First-principles data

tetragonal ordered W0.5Mo0.5O3 (No. 123) was studied in r2SCAN, where its a equals 3.801 Å, its unit-cell parameter c equals 7.602 Å, its mass density equals 5.682 g/cm^3 and its average nearest-neighbor distance equals 1.899 Å.
tetragonal Zr2CoPtCu2In2 (No. 115) was studied in PBEsol, where its transverse sound velocity v_t of the polycrystalline aggregate equals 2.133 km/s and its elastic Debye temperature θ_D equals 283.0 K.
rhombohedral LiTaO3 (No. 167) (+2.25% shear deformation between [0001] and [1-100]) was studied in evGW0@r2SCAN, where its calculated band gap equals 4.92 eV. As measured, unstrained LiTaO3 (R3c) has a band gap of 4.7 eV.
Within WC, spinel Ni3S4 (P = 12 GPa) is found to have a N(E) within ~0.4 eV of E_F of 0.585 states/eV per atom.
trigonal CaLa2Se3 (No. 164) was studied in SCAN, where its N(E) within ~0.2 eV of E_F equals 0.398 states/eV per atom.
orthorhombic Sc5Bi4Te (No. 71) (using the Sc5Bi4Se cell parameters) was studied in GAM, where its N(E) within ~0.2 eV of E_F equals 0.338 states/eV per atom.
Within rVV10+SOC, hexagonal Mo3InO9 (No. 183) is found to have a N(E) within ~0.4 eV of E_F of 0.277 states/eV per atom, a maximum local spin moment of 0.292 Bohr magnetons and a max. abs. orbital moment on a single atom of 0.039 Bohr magnetons.
hexagonal Lu3CuGeS7 (No. 173) (P = 5 GPa) was studied in PBEsol, where its cell volume per atom equals 17.8 A^3/atom.
orthorhombic Tl2BiSbO8 (No. 71) was studied in PBEsol, where its lowest optical-branch frequency at the BZ center (negative for an imaginary mode) equals -32.31 cm^-1.
Within HSE06, tetragonal BaSrYTaO6 (No. 82) is found to have a calculated band gap of 5.29 eV.
tetragonal NbWMo6 (No. 123) was studied in r2SCAN, where its N(E) within ~0.2 eV of E_F equals 0.481 states/eV per atom.
Within PBEsol, orthorhombic RhCo2Ni (No. 25) (+1.5% biaxial strain parallel to (001), zero out-of-plane strain) is found to have a net magnetic moment μ of 1.21 μB per atom.
Within r2SCAN, cubic FeTi2S4 (No. 227) (P = 6 GPa) is found to have a net magnetic moment μ of 0.02 μB per atom.
Within PBEsol, tetragonal VSn2 (No. 140) is found to have a cell volume per atom of 19.6 A^3/atom. When VSn2 (Fddd) is measured, the volume is 20.24 Å³/atom (diffraction).
Within r2SCAN, tetragonal Sb2InSn (No. 123) (biaxial ε_∥ = -1%, (001) plane) is found to have a strain along the (001) plane normal of 0.295 %.
Within OFR2, Hf2Nb2CN (P3m1) is found to have a calculated band gap of 0.00 eV.
trigonal ZnRhF6 (No. 143) was studied in SevenNet-0 (machine-learned potential), where its total energy with respect to the R-3-ordered phase equals 42.30 meV atom⁻¹.
Within HSE06, orthorhombic MnFe3PtNi (No. 25) (P = 7.5 GPa) is found to have a net magnetic moment μ of 2.30 μB per atom.
tetragonal Pb2OF2 (No. 137) was studied in r2SCAN, where its conduction-band effective mass equals 0.50 m0.
Within PET-OMAD-S (machine-learned potential), monoclinic PbCdSn2S4 (No. 10) (remark: without LO-TO splitting) is found to have a highest optical phonon frequency at Γ of 232 cm^-1.
rhombohedral ZrMoCN (No. 160) (P = 3 GPa) was studied in r2SCAN, where its cell volume per atom equals 11.2 A^3/atom.
monoclinic HfSeS4 (No. 10) was studied in r2SCAN+D3(BJ), where its bulk modulus B equals 38 GPa.
Within r2SCAN, keatite (SiO2) (P43212) (-4.5% uniaxial strain along [110], other dimensions held) is found to have a conduction-band effective mass of 0.54 m0. As measured, SiO2 (amorphous) has an electron mass of 0.5 m_e (film, tunnelling effective mass, thermally grown thin oxide, Fowler-Nordheim tunnelling).
Within PET-OMat-S+D3(BJ) (machine-learned potential), SO2 (P42/mbc) is found to have a cell volume per atom of 14.4 A^3/atom. Measurements on SO2 (Aea2) find a volume of 18.45 Å³/atom (143 K, diffraction).
hexagonal Lu3NiGa2Al3 (No. 189) was studied in PBEsol, where its cell volume per atom equals 18.0 A^3/atom.
trigonal HfPt4Se7Te3 (No. 156) (using the HfSn4Se7Te3 cell parameters) was studied in HSE06, where its N(E) within ~0.4 eV of E_F equals 0.185 states/eV per atom.
L12 CrPt3 was studied in PBEsol+DMFT, where its calculated band gap equals 0.00 eV.
monoclinic LaZnHfAs3 (No. 11) (ε_[001] = +2.4%, uniaxial) was studied in r2SCAN, where its longest center-to-vertex distance in the La coordination polyhedron equals 3.358 Å and its average strain perpendicular to the loading direction equals -0.835 %.
Within PBEsol+SOC, MgCo2Sn (P4/mmm) is found to have a N(E) within ~0.2 eV of E_F of 0.556 states/eV per atom.
Within PET-OMat-S (machine-learned potential), orthorhombic FeTi2Si2 (No. 71) is found to have a lowest optical-branch frequency at the BZ center (negative for an imaginary mode) of 148.6 cm^-1.
tetragonal Ti4CoAu8Al3 (No. 123) (P = 8 GPa) was studied in r2SCAN, where its a equals 3.028 Å, its unit-cell parameter c equals 27.14 Å, its mass density equals 12.73 g/cm^3, its average nearest-neighbor distance equals 2.693 Å and its mean bond length between the Au site and its 13 nearest neighbours equals 2.857 Å.
Within evGW@r2SCAN, rhombohedral LiNCO (No. 160) is found to have a calculated smallest direct gap of 9.083 eV.